Computed values

formula	space group	system	theory	remark	result	measured
monoclinic Li6Hf2O7	C2/c, monoclinic	yttrium-for-hafnium substitution (Y_Hf), on 1 of 4 sublattice sites	PBE	-	lattice constant a 10.50 Å; lattice constant b 6.001 Å; lattice constant c 10.36 Å; mean distance from the doped site to its 6 nearest neighbours 2.246 Å; change in volume per atom 2.815 %	-
trigonal Mg4AsBr3Cl2	P31m, trigonal	-	r²SCAN	-	lattice constant a 7.494 Å; lattice constant c 5.431 Å	-
AuSn4	-	slab cut parallel to the (001) plane, with a thickness of about 10 Å	PBE	-	lattice constant a 6.599 Å; lattice constant b 11.95 Å; mean distance to the nearest neighbour 2.822 Å; height between the outermost atoms 8.915 Å	-
Rh2Al9	P21/c	-	PBEsol	-	lattice constant a 6.319 Å; lattice constant b 6.417 Å; lattice constant c 8.674 Å; density 4.253 g/cm³; mean distance to the nearest neighbour 2.509 Å; β of the conventional cell 95.12 °	a = 6.35 Å (X-ray diffraction, on the paper's own axes)
rhombohedral InGaMgO4	R3m, rhombohedral	lead-for-indium substitution (Pb_In), on 1 of 4 sublattice sites	r²SCAN	-	lattice constant a 3.370 Å; lattice constant c 25.37 Å; mean distance from the doped site to its 6 nearest neighbours 2.325 Å; change in volume per atom 2.349 %	-
In2GaSb3	P3m1	-	PBEsol	-	lattice constant a 4.516 Å; lattice constant c 11.08 Å; density 5.637 g/cm³; mean distance to the nearest neighbour 2.735 Å; shortest distance between two atoms 2.652 Å	-
rhombohedral Hf2Ta2NbC5	R-3m, rhombohedral	boron-for-carbon substitution (B_C) (next to 3 Nb and 3 Ta), x_B = 20%	r²SCAN	-	lattice constant a 3.223 Å; lattice constant c 39.48 Å; mean distance from the doped site to its 6 nearest neighbours 2.282 Å; change in volume per atom 1.675 %	-
rhombohedral Al8P3As5	R3m, rhombohedral	-	PBEsol	-	lattice constant a 3.961 Å; lattice constant c 77.62 Å	-
MgV2O6	C2/m	N substituting for O (3-fold site), 8.33% N	PBEsol	-	lattice constant a 10.05 Å; lattice constant b 3.460 Å; lattice constant c 7.055 Å; mean distance from the doped site to its nearest neighbour 1.734 Å; change in volume per atom 2.982 %	-
Si5GeN8	Pm	In substituting for Si (site 1 of 5), 1 in 10	PBE	-	lattice constant a 7.929 Å; lattice constant b 3.006 Å; lattice constant c 7.861 Å; mean distance from the doped site to its 4 nearest neighbours 2.036 Å; change in volume per atom 4.893 %	-
trigonal GeBi2Sb2Te7	P3m1, trigonal	tin-for-antimony substitution (Sn_Sb) (site 1 of 2), on 1 of 6 sublattice sites	rVV10	-	lattice constant a 4.414 Å; lattice constant c 24.02 Å; mean distance from the doped site to its 6 nearest neighbours 3.191 Å; change in volume per atom -0.147 %	-
monoclinic FeNiI4	P2_1/m, monoclinic	-	rVV10	-	lattice constant a 8.125 Å; lattice constant b 3.997 Å; lattice constant c 11.39 Å; density 5.585 g/cm³; mean distance to the nearest neighbour 2.788 Å; β of the conventional cell 90.66 °	-
tetragonal LiPt6Pd	P4/mmm, tetragonal	-	PBE	-	lattice constant a 3.910 Å; lattice constant c 7.857 Å	-
orthorhombic MgCdZn2O4	Amm2, orthorhombic	silver-for-cadmium substitution (Ag_Cd), on 1 of 4 sublattice sites	r²SCAN	-	lattice constant a 3.289 Å; lattice constant b 7.871 Å; lattice constant c 8.278 Å; mean distance from the doped site to its 4 nearest neighbours 2.214 Å; change in volume per atom -0.742 %	-
rhombohedral K4HgP2	R-3m, rhombohedral	barium-for-potassium substitution (Ba_K) (9-fold site), 6.25% Ba doping, +0.8% biaxial strain in the (0001) plane	PBEsol	-	lattice constant a 5.654 Å; lattice constant c 27.00 Å; mean distance from the doped site to its 9 nearest neighbours 3.561 Å; change in volume per atom 0.737 %	-
RbGdSe2	R-3m	-	PBEsol	-	lattice constant a 4.218 Å; lattice constant c 23.56 Å; density 5.498 g/cm³; mean distance to the nearest neighbour 3.017 Å; shortest distance between two atoms 2.889 Å	a = 4.247, c = 23.689 Å (153 K, X-ray diffraction)
silicon monophosphide (SiP)	-	2D slab	r²SCAN	-	lattice constant a 3.520 Å; lattice constant b 20.47 Å; height between the outermost atoms 4.665 Å	-
PaSO	F-43m	-	r²SCAN	-	lattice constant a 6.028 Å; density 8.465 g/cm³; mean distance to the nearest neighbour 2.610 Å; shortest distance between two atoms 2.610 Å	PaSO (P4/nmm): density = 9.44 g/cm³ (X-ray)
monoclinic TiPdNi2Si4	Pm, monoclinic	aluminum-for-silicon substitution (Al_Si) (site 3 of 4), x_Al = 12.5%	PBEsol	-	lattice constant a 5.738 Å; lattice constant b 2.915 Å; lattice constant c 6.444 Å; mean distance from the doped site to its 10 nearest neighbours 2.664 Å; change in volume per atom 0.748 %	-
LaSb2	Cmce	-	PBEsol	-	lattice constant a 6.323 Å; lattice constant b 6.205 Å; lattice constant c 18.04 Å; density 7.179 g/cm³; mean distance to the nearest neighbour 3.045 Å; shortest distance between two atoms 2.844 Å	a = 6.316, b = 6.197, c = 18.495 Å (powder X-ray diffraction, on the paper's own axes)
fcc titanium	-	substitutional tantalum atom (Ta_Ti), on 1 of 27 sublattice sites	PBE	-	lattice constant a 4.112 Å; mean distance from the doped site to its 12 nearest neighbours 2.914 Å; change in volume per atom 0.226 %	-
TiVO4	I-4m2	-	PBEsol	-	lattice constant a 3.743 Å; lattice constant c 9.365 Å; density 4.122 g/cm³; mean distance to the nearest neighbour 1.909 Å; mean distance from Ti to its 6 nearest neighbours 1.946 Å	-
hexagonal WSSe	P-6m2, hexagonal	chromium-for-tungsten substitution (Cr_W) (next to 6 Se), on 1 of 12 sublattice sites	PBE+D3(BJ)	doubtful	lattice constant a 3.208 Å; lattice constant c 24.89 Å; mean distance from the doped site to its 6 nearest neighbours 2.440 Å; change in volume per atom -0.708 %	-
cubic GdPtBi	F-43m, cubic	silver-for-bismuth substitution (Ag_Bi), on 1 of 8 sublattice sites	PBE	-	lattice constant a 6.781 Å; mean distance from the doped site to its 4 nearest neighbours 2.996 Å; change in volume per atom -0.367 %	-
orthorhombic In5AlSb6	Pmm2, orthorhombic	tin-for-antimony substitution (Sn_Sb) (site 2 of 4), on 1 of 12 sublattice sites	PBEsol	-	lattice constant a 4.561 Å; lattice constant b 13.59 Å; lattice constant c 6.502 Å; mean distance from the doped site to its 4 nearest neighbours 2.726 Å; change in volume per atom -0.305 %	-
Al2PSb	R3m	Ge substituting for Sb, 1 in 7	PBEsol	-	lattice constant a 4.058 Å; lattice constant c 20.31 Å; mean distance from the doped site to its 4 nearest neighbours 2.427 Å; change in volume per atom -1.985 %	-
cubic AgSn2	Fm-3m, cubic	-	PBE	-	lattice constant a 6.794 Å	-
orthorhombic AgAu2	Immm, orthorhombic	-	PBEsol	-	lattice constant a 2.854 Å; lattice constant b 4.096 Å; lattice constant c 8.642 Å; density 16.50 g/cm³; mean distance to the nearest neighbour 2.854 Å; shortest distance between two atoms 2.854 Å	-
trigonal SnSSe	P3m1, trigonal	chlorine-for-sulfur substitution (Cl_S) (site 2 of 2), on 1 of 8 sublattice sites	PBE+D3(BJ)	-	lattice constant a 3.774 Å; lattice constant c 11.81 Å; mean distance from the doped site to its 3 nearest neighbours 2.781 Å; change in volume per atom 1.169 %	-
monoclinic HfTiSe2Te2	Pm, monoclinic	arsenic-for-tellurium substitution (As_Te) (next to 1 Hf and 2 Ti), on 1 of 8 sublattice sites	r2SCAN+D3(BJ)	-	lattice constant a 6.432 Å; lattice constant b 3.734 Å; lattice constant c 6.449 Å; mean distance from the doped site to its 3 nearest neighbours 2.570 Å; change in volume per atom -1.583 %	-
Sb2SeTe2	-	sheet	PBEsol	-	lattice constant a 4.159 Å; height between the outermost atoms 7.032 Å	-
orthorhombic LiH2OCl	Cmcm, orthorhombic	-	PBE	-	lattice constant a 7.708 Å; lattice constant b 7.811 Å; lattice constant c 7.651 Å; density 1.742 g/cm³; mean distance to the nearest neighbour 1.443 Å; mean distance from Li to its 2 nearest neighbours 2.043 Å	a = 7.583, b = 7.681, c = 7.623 Å (diffraction, on the paper's own axes); LiH2OCl (phase not stated): density = 1.78 g/cm³ (298 K)